We ran PET-MAD-S 1.6 (machine-learned potential) on Zr4HfRu (space group P4/mmm) and found that its C44 is 58.19 GPa, its VRH Poisson's ratio is 0.287, its polycrystalline P-wave velocity is 4.226 km/s, its v_t (polycrystal) is 2.308 km/s and its Debye temperature Θ_D from the average sound velocity is 276.7 K.

When Mg3Zn3S2Te2Se2 (space group #8) is calculated with PET-MAD-S 1.6 (machine-learned potential), the formation energy from the elements is -1.05 eV/atom.

We ran LDA on hafnium diselenide (space group #166) (+3% biaxial strain in (0001), no Poisson relaxation) and found that its calculated band gap is 0.34 eV. As measured, unstrained HfSe2 (1T octahedral layered, P-3m1) has a band gap of 1.13 eV.

We ran PET-OMat-S+D3(BJ) (machine-learned potential) on aluminum arsenate (space group #109) and found that its Voigt–Reuss–Hill shear modulus is 107.3 GPa, its Hill-averaged Young's modulus is 274.9 GPa, its E − E(I-4) is -59.00 meV atom⁻¹, its VRH Poisson's ratio is 0.281, its polycrystalline P-wave velocity is 8.391 km/s and its v_t (polycrystal) is 4.630 km/s.

We ran r2SCAN+D3(BJ)-ATM on CsKIn2Cl6 (space group R3) and found that its formation energy from the elements is -1.73 eV/atom.

When Rb2Na2Mg3ZnAs4 (space group Fmm2) is calculated with HSE06, the density is 3.399 g/cc, the mean NN distance is 2.863 Å, the a is 8.785 Å, the b-axis lattice constant is 8.854 Å, the unit cell dimension c is 16.45 Å and the mean nearest-neighbour (NN) distance of magnesium for a coordination number of 4 is 2.689 Å.

We ran PET-OMAD-S (machine-learned potential) on Si3Ge4 (space group #166) and found that its formation energy from the elements is 0.01 eV/atom.

When 2H-tungsten diselenide (space group #194) is calculated with PBEsol on HSE06 bands with spin–orbit coupling (remark: doubtful), the electron mobility (directional average, 300 K) is 204.9 cm²/(V s), the basal-plane component of the electron mobility tensor at 300 K is 202.1 cm²/(V s), the longitudinal electron mobility (parallel to stress, 300 K) is 202.1 cm²/(V s) and the mean electron mobility transverse to the applied stress at 300 K is 206.3 cm²/(V s). Experiment gives it an electron mobility of 100 cm²/(V s) and an electron mobility of 100 cm²/(V s) (layered dichalcogenide, in the basal plane, approximate).

We ran HSE12s on silicon phosphide (space group #166) and found that its calculated band gap is 0.97 eV. Experimentally, SiP (Cmc21) has a band gap of 1.71 eV.

When Zr3NbO8 (space group #215) is calculated with r²SCAN, the formation energy from the elements is -3.41 eV/atom.

We ran PET-MAD-S 1.6 (machine-learned potential) on Cd3HgSe4 (space group P-43m) and found that its average volume per atom is 29.1 Å³/atom.

When AgAlGeSe4 (space group #82) is calculated with r2SCAN+D3(BJ), the CBM effective mass is 0.22 m₀.

When ZnN (space group #216) is calculated with BEEF-vdW, the DOS within ~0.4 eV of E_F is 0.791 states/eV per atom.

When MgFe2O3 (space group #12) is calculated with HSE06 (remark: not the ground state; doubtful), the calculated band gap is 2.67 eV.

We ran LDA on ZrSn2S3Se3 (space group #156) (-0.5% equibiaxial strain in (0001)) and found that its average volume per atom is 23.0 Å³/atom.

We ran r2SCAN-L on Al4Se3S2 (space group C2/m) and found that its average volume per atom is 19.6 Å³/atom.

When Mo2RuNi (space group #123) is calculated with PBEsol+DMFT, the long-time d-shell moment in the paramagnet (maximum over sites) is 0.075 μ_B, the maximum instantaneous local moment of a d shell is 1.757 μ_B and the mass enhancement m*/m is 1.185.

When gallium niobate (space group #12) (-1.5% equibiaxial strain in (001)) is calculated with PBEsol, the average volume per atom is 12.2 Å³/atom. In experiments on unstrained GaNbO4 (C2), the volume is 12.59 Å³/atom (diffraction).

We ran HSE06 on Nb2Ni (space group I4/mcm) and found that its average volume per atom is 15.4 Å³/atom.

When B5N3PAs (space group Imm2) (+3% biaxial strain in the (100) plane) is calculated with HSE06, the calculated band gap is 1.07 eV.

When NaPS (space group #11) is calculated with r²SCAN, the formation energy from the elements is -0.71 eV/atom.

When BaMgAsBr (space group #129) is calculated with PBE0-1/3, the calculated band gap is 3.00 eV.

When Sr2Au (space group #58) (+2.4% biaxial strain in (010), no Poisson relaxation) is calculated with HSE06 (remark: without LO-TO splitting), the highest phonon wavenumber at q = 0 (without LO–TO splitting) is 118 cm-1.

We ran QSGW on LiSc2TaO6 (space group #146) and found that its calculated direct gap E_g,dir is 7.726 eV.

When Ta2Mn2IrRh3 (space group #69) is calculated with PBEsol, the formation energy from the elements is -0.44 eV/atom.

When YZrSnC (space group P63mc) is calculated with MACE-MPA-0 (machine-learned potential), the minimum optical phonon frequency ω_min at the Γ point (imaginary modes negative) is 41.81 cm-1.

When AgBSe2 (space group #9) is calculated with PBEsol, the directionally averaged hole effective mass (harmonic mean) is 0.595 m₀, the Voigt–Reuss–Hill shear modulus is 11.63 GPa, the Hill-averaged Young's modulus is 30.36 GPa, the VRH Poisson's ratio is 0.306 and the polycrystalline P-wave velocity is 2.838 km/s.

We ran HSE06 on InGaPSb (space group #9) and found that its average volume per atom is 27.0 Å³/atom.

When Y2TiAlC (space group P4/mmm) is calculated with r²SCAN (remark: doubtful: the cell and its end members may not have kept one structure), the Y3AlC–Ti3AlC mixing energy (Pm-3m endmembers as reference) is 105.7 meV atom⁻¹.

When Hf2SnTe3H6 (space group #8) is calculated with PET-OMAD-S (machine-learned potential) (remark: without LO-TO splitting), the highest phonon wavenumber at q = 0 (without LO–TO splitting) is 1214 cm-1.

We ran r2SCAN+rVV10 on zinc oxide (space group #216) (uniaxially strained by -0.8% along [110]) and found that its calculated band gap is 1.06 eV. In experiments on unstrained ZnO (zinc blende, F-43m), the band gap is 3.27 eV.

When anti-NiAs-type niobium nitride (at p = 5 GPa) is calculated with r²SCAN, the Debye temperature Θ_D from the average sound velocity is 773.9 K. Experiment gives NbN (phase not stated) at ambient pressure a Debye temperature of 309 K.